compound, symmetry, method, result, measured
zircon-type holmium orthovanadate, -, "r2SCAN, harmonic", "r2SCAN frequency of the lowest optical mode at Γ (negative values denote imaginary frequencies) 93 cm⁻¹; r2SCAN frequency of the highest-lying Γ phonon before the LO-TO correction 921 cm⁻¹; minimum r2SCAN phonon frequency at cell-doubling zone-boundary points (negative if imaginary) 53 cm⁻¹; largest-magnitude imaginary frequency in the r2SCAN phonon spectrum (shown as negative, 0 if none) 0 cm⁻¹; maximum phonon frequency (r2SCAN) 976 cm⁻¹; first moment of the normalized r2SCAN phonon density of states 387 cm⁻¹", highest zone-centre phonon 891 cm⁻¹ (Raman)
orthorhombic Nb10V14GaSn7H2(100) surface, No. 47, DFT (r2SCAN), surface formation energy 1.96 J/m^2, -